DFT results

In experiments on Si (Fd-3m), the Debye temperature is 645 K (compiled low-temperature limit). B3LYP predicts that diamond cubic Si (space group Fd-3m) has a Debye temperature of 668 K.